1. TaRhSi (Pnma, no. 62): r2SCAN mean atomic volume 14.5 A^3/atom; vs experiment: volume = 14.51 Å³/atom (diffraction)
2. Sc₃Mg₃NiSi₂ (P-62m, no. 189): r2SCAN mean atomic volume 18.4 A^3/atom
3. TlAu₃Se₂ (R-3m, no. 166): r2SCAN+rVV10 mean atomic volume 28.6 A^3/atom
4. Na₂MgBeF₆ (Fm-3m, no. 225): PBE mean atomic volume 10.6 A^3/atom
5. FrRbHfF6 (P63mc): r2SCAN mean atomic volume 20.0 A^3/atom
6. AuTaBr8 (P-1): r2SCAN+D4 mean atomic volume 32.4 A^3/atom
7. TaFeP (Pnma): LDA mean atomic volume 12.1 A^3/atom
8. SbAsO₃ (I4₁md, no. 109): PBE mean atomic volume 19.6 A^3/atom; vs experiment: SbAsO3 (P21/c): volume = 16.22 Å³/atom (diffraction)
9. La₂AlCrO₆ (R-3, no. 148): r2SCAN+U mean atomic volume 11.3 A^3/atom
10. Rb3NaRu2O8 (P-3m1): r2SCAN mean atomic volume 17.9 A^3/atom
11. Fe₇Be₅Si₇ (I4mm, no. 107): r2SCAN mean atomic volume 9.7 A^3/atom
12. ordered Mg₀.₅Zn₀.₅Be₂N₂ (R3m, no. 160): HSEsol mean atomic volume 7.7 A^3/atom
13. Ra₃As₂S₈ (P2₁/c, no. 14): r2SCAN+rVV10 mean atomic volume 28.1 A^3/atom
14. LaAlF₆ (R-3m, no. 166): r2SCAN mean atomic volume 11.5 A^3/atom
15. Tl₃AsSe₃ (R3m, no. 160): r2SCAN+rVV10 mean atomic volume 28.8 A^3/atom; vs experiment: volume = 28.50 Å³/atom (diffraction)
16. TaMnSi (P-62m, no. 189): PBE mean atomic volume 13.8 A^3/atom
17. Ti₂Ru₄SiB (P4/mmm, no. 123): r2SCAN mean atomic volume 12.7 A^3/atom
18. KAlCr₂O₈ (C2/m, no. 12): r2SCAN mean atomic volume 14.5 A^3/atom
19. SrRhZn2 (R-3m): r2SCAN mean atomic volume 19.5 A^3/atom
20. KCrO₂(AsO₄) (P-1, no. 2): r2SCAN+rVV10 mean atomic volume 13.0 A^3/atom
21. GdCl₃ (Cmcm, no. 63): r2SCAN mean atomic volume 25.4 A^3/atom; vs experiment: GdCl3 (P63/m): volume = 24.09 Å³/atom (diffraction)
22. K₅Cu₃Br₉ (Cm, no. 8): r2SCAN+rVV10 mean atomic volume 29.4 A^3/atom
23. Ni(OH)F (Pmn2₁, no. 31): PBE+U mean atomic volume 9.1 A^3/atom
24. KNi₂S₂ (I4/mmm, no. 139): PBE mean atomic volume 18.5 A^3/atom; vs experiment: volume = 18.44 Å³/atom (diffraction)